[DFT (LDA)] Mg2Cd3S4Se [R3m]: calculated band-gap energy = 1.00 eV
[HISS+SOC] Ag2Ga2STe3 [C2], P = 3 GPa: calculated band-gap energy = 1.87 eV
[hybrid DFT (HSE06)] BaCaCu4In2 [Pmm2]: calculated band-gap energy = 0.00 eV
[HISS] AgGaSiSe4 [I-4]: calculated band-gap energy = 3.19 eV; vs experimental value: AgGaSiSe4 (orthorhombic): band gap = 2.33 eV (300 K)
[hybrid DFT (HSE06)] W2SnP [P4mm]: calculated band-gap energy = 0.00 eV
[r2SCAN+D3(BJ)] Sr2AgAl [Amm2]: calculated band-gap energy = 0.00 eV
[TASK] Cs2Ac2SeS3 [Pm], +1.6% uniaxial strain along [100], other dimensions held: calculated band-gap energy = 4.17 eV
[r2SCAN+D3(BJ)] ZrS2 [R-3m], +1.5% (0001) biaxial strain: calculated band-gap energy = 1.12 eV; vs experimental value: unstrained ZrS2 (P-3m1): band gap = 1.82 eV
[hybrid DFT (HSE06)] MgCd3S2Se2 [R3m]: calculated band-gap energy = 0.95 eV
[GW (G₀W₀@PBEsol)] Nb3VFe4Sb4 [P-43m]: calculated band-gap energy = 0.31 eV
[hybrid DFT (HSE06)] ZrWGeS6 [P3m1]: calculated band-gap energy = 0.00 eV
[SG4] NaTlSe2S [Cm]: calculated band-gap energy = 0.70 eV
[DD-r2SCANH] BaMgSbH [P3m1]: calculated band-gap energy = 2.64 eV
[DFT (LDA)] Lu6Pb3O2 [I4/mmm], on the lattice of La6Pb3O2: calculated band-gap energy = 0.00 eV
[vdW-DF3-opt1] AuCu [Pmmn]: calculated band-gap energy = 0.00 eV
[DFT (r2SCAN)] YZn3P3 [P63/mmc]: calculated band-gap energy = 0.44 eV
[DD-PBE0] CdZnS2 [P3m1], +1% (0001) biaxial strain: calculated band-gap energy = 2.52 eV
[hybrid DFT (HSE06)] alpha-B [R-3m], P = 10 GPa: calculated band-gap energy = 1.91 eV; vs experimental value: B (β-B, R-3m) at ambient pressure: band gap = 1.5 eV
[mTASK] Ba2Sr2P2O [I4/mmm]: calculated band-gap energy = 2.09 eV
[PBEsol+SOC] YTiAu2Ge2 [P3m1], cell parameters taken from YScAu2Ge2: calculated band-gap energy = 0.00 eV
[DFT (PBEsol)] HfTiInAl [P4mm]: calculated band-gap energy = 0.00 eV
[hybrid DFT (HSE06)] HfThCl8 [I-4m2], +0.5% (110) biaxial strain: calculated band-gap energy = 4.64 eV
[DFT (r2SCAN)] Hf4Au4InGa3 [P-43m], at 2 GPa: calculated band-gap energy = 0.66 eV
[LDA+U] Mo3WO12 [Cm], (001)-plane biaxial strain: +2.4%, cell clamped out of plane: calculated band-gap energy = 1.71 eV
[hybrid DFT (HSE06)] Pb2CdSn2S5 [R-3m], +1.5% (0001) biaxial strain: calculated band-gap energy = 0.67 eV
[DFT (r2SCAN)] TiMo2CN2 [Cm]: calculated band-gap energy = 0.00 eV
[hybrid DFT (HSE06)] MgYAlSn2 [P3m1], cell parameters taken from MgYAlGe2: calculated band-gap energy = 0.00 eV
[DD-RSH-CAM] Ba2ZnF6 [P-3m1]: calculated band-gap energy = 12.13 eV
[hybrid DFT (HSE06)] ZrIrSb [F-43m]: calculated band-gap energy = 2.14 eV; vs experimental value: optical gap = 1.9 eV (diffuse reflectance)
[GLLB-SC] GaAsS4 [I-4], P = 3 GPa: calculated band-gap energy = 2.68 eV
[DFT (LDA)] HfNb2C [Cmmm]: calculated band-gap energy = 0.00 eV
[HSEsol] SnSb2O6 [C2/c]: calculated band-gap energy = 0.35 eV